Benchmark for LiNdP4O12 (C2/c)

Density: calculated: r²SCAN 3.38 g/cm³ | lab: 3.43 g/cm³ (monoclinic, from lattice constants)
Volume: calculated: r²SCAN 12.76 Å³/atom | lab: 12.70 Å³/atom (diffraction)